{"formula": "Ti₅V₄N₁₁", "sg": "P3̄m1", "xc": "a learned potential, on a structure that the potential relaxed and DFT didn't", "volume after relaxation with a machine-learning interatomic potential instead of DFT [Å3/atom]": 9.75, "formation energy from a machine-learning potential on its own relaxed structure without DFT relaxation [eV per atom]": -1.115, "machine-learned force field energy above the hull of competing phases (MLFF-optimised geometry, not optimised by DFT) [meV per atom]": 268}
{"formula": "Zr₂VMnGe₂", "sg": "P4̄m2", "xc": "a learned potential, on a structure that the potential relaxed and DFT didn't", "volume after relaxation with a machine-learning interatomic potential instead of DFT [Å3/atom]": 16.64, "formation energy from a machine-learning potential on its own relaxed structure without DFT relaxation [eV per atom]": -0.666, "machine-learned force field energy above the hull of competing phases (MLFF-optimised geometry, not optimised by DFT) [meV per atom]": 26}
{"formula": "Na₂Ti₁₅N₁₈", "sg": "P3̄1m", "xc": "a learned potential, on a structure that the potential relaxed and DFT didn't", "volume after relaxation with a machine-learning interatomic potential instead of DFT [Å3/atom]": 10.27, "formation energy from a machine-learning potential on its own relaxed structure without DFT relaxation [eV per atom]": -1.546, "machine-learned force field energy above the hull of competing phases (MLFF-optimised geometry, not optimised by DFT) [meV per atom]": 37}
{"formula": "NiZr14P6Te14", "sg": "P-3c1", "xc": "a learned potential, on a structure that the potential relaxed and DFT didn't", "volume after relaxation with a machine-learning interatomic potential instead of DFT [Å3/atom]": 25.25, "formation energy from a machine-learning potential on its own relaxed structure without DFT relaxation [eV per atom]": -1.143, "machine-learned force field energy above the hull of competing phases (MLFF-optimised geometry, not optimised by DFT) [meV per atom]": 79}
{"formula": "Ca₁₀LaPd₁₀F₆₃", "sg": "P3", "xc": "a learned potential, on a structure that the potential relaxed and DFT didn't", "volume after relaxation with a machine-learning interatomic potential instead of DFT [Å3/atom]": 14.06, "formation energy from a machine-learning potential on its own relaxed structure without DFT relaxation [eV per atom]": -2.472, "machine-learned force field energy above the hull of competing phases (MLFF-optimised geometry, not optimised by DFT) [meV per atom]": 23}
{"formula": "Ni₃AgBi₄", "sg": "P6₃/mmc", "xc": "a learned potential, on a structure that the potential relaxed and DFT didn't", "volume after relaxation with a machine-learning interatomic potential instead of DFT [Å3/atom]": 20.53, "formation energy from a machine-learning potential on its own relaxed structure without DFT relaxation [eV per atom]": 0.026, "machine-learned force field energy above the hull of competing phases (MLFF-optimised geometry, not optimised by DFT) [meV per atom]": 48}
{"formula": "Y₂AsN", "sg": "Pmmn", "xc": "a learned potential, on a structure that the potential relaxed and DFT didn't", "volume after relaxation with a machine-learning interatomic potential instead of DFT [Å3/atom]": 20.24, "formation energy from a machine-learning potential on its own relaxed structure without DFT relaxation [eV per atom]": -1.711, "machine-learned force field energy above the hull of competing phases (MLFF-optimised geometry, not optimised by DFT) [meV per atom]": 143}
{"formula": "InTaO₃", "sg": "Fd3̄m", "xc": "a learned potential, on a structure that the potential relaxed and DFT didn't", "volume after relaxation with a machine-learning interatomic potential instead of DFT [Å3/atom]": 14.65, "formation energy from a machine-learning potential on its own relaxed structure without DFT relaxation [eV per atom]": -2.441, "machine-learned force field energy above the hull of competing phases (MLFF-optimised geometry, not optimised by DFT) [meV per atom]": 64}
{"formula": "CaYGe₃", "sg": "Pmmn", "xc": "a learned potential, on a structure that the potential relaxed and DFT didn't", "volume after relaxation with a machine-learning interatomic potential instead of DFT [Å3/atom]": 22.12, "formation energy from a machine-learning potential on its own relaxed structure without DFT relaxation [eV per atom]": -0.643, "machine-learned force field energy above the hull of competing phases (MLFF-optimised geometry, not optimised by DFT) [meV per atom]": 49}
{"formula": "RbClO₄ (rubidium perchlorate)", "sg": "P2₁/m", "xc": "a learned potential, on a structure that the potential relaxed and DFT didn't", "volume after relaxation with a machine-learning interatomic potential instead of DFT [Å3/atom]": 16.04, "lab value": "RbClO4 (Pnma): volume = 16.82 Å³/atom (diffraction)"}
{"formula": "Ni10Zn8PbBi2", "sg": "P4/mmm", "xc": "a learned potential, on a structure that the potential relaxed and DFT didn't", "volume after relaxation with a machine-learning interatomic potential instead of DFT [Å3/atom]": 14.41, "formation energy from a machine-learning potential on its own relaxed structure without DFT relaxation [eV per atom]": -0.173, "machine-learned force field energy above the hull of competing phases (MLFF-optimised geometry, not optimised by DFT) [meV per atom]": 52}
{"formula": "W₄BeB₄", "sg": "Cmcm", "xc": "a learned potential, on a structure that the potential relaxed and DFT didn't", "volume after relaxation with a machine-learning interatomic potential instead of DFT [Å3/atom]": 9.96, "formation energy from a machine-learning potential on its own relaxed structure without DFT relaxation [eV per atom]": -0.276, "machine-learned force field energy above the hull of competing phases (MLFF-optimised geometry, not optimised by DFT) [meV per atom]": 61}
{"formula": "Ni₁₇B₈", "sg": "Fm3̄m", "xc": "a learned potential, on a structure that the potential relaxed and DFT didn't", "volume after relaxation with a machine-learning interatomic potential instead of DFT [Å3/atom]": 9.41, "formation energy from a machine-learning potential on its own relaxed structure without DFT relaxation [eV per atom]": -0.136, "machine-learned force field energy above the hull of competing phases (MLFF-optimised geometry, not optimised by DFT) [meV per atom]": 144}
{"formula": "Sr₂MgO₂Br₂", "sg": "I4/mmm", "xc": "a learned potential, on a structure that the potential relaxed and DFT didn't", "volume after relaxation with a machine-learning interatomic potential instead of DFT [Å3/atom]": 19.35, "formation energy from a machine-learning potential on its own relaxed structure without DFT relaxation [eV per atom]": -2.811, "machine-learned force field energy above the hull of competing phases (MLFF-optimised geometry, not optimised by DFT) [meV per atom]": 45}
{"formula": "Mg₂Pd₂Ga", "sg": "P4/mbm", "xc": "a learned potential, on a structure that the potential relaxed and DFT didn't", "volume after relaxation with a machine-learning interatomic potential instead of DFT [Å3/atom]": 16.81, "formation energy from a machine-learning potential on its own relaxed structure without DFT relaxation [eV per atom]": -0.614, "machine-learned force field energy above the hull of competing phases (MLFF-optimised geometry, not optimised by DFT) [meV per atom]": 62}
{"formula": "Lu5Cu4Zr10N20", "sg": "Cm", "xc": "a learned potential, on a structure that the potential relaxed and DFT didn't", "volume after relaxation with a machine-learning interatomic potential instead of DFT [Å3/atom]": 12.69, "formation energy from a machine-learning potential on its own relaxed structure without DFT relaxation [eV per atom]": -1.442, "machine-learned force field energy above the hull of competing phases (MLFF-optimised geometry, not optimised by DFT) [meV per atom]": 115}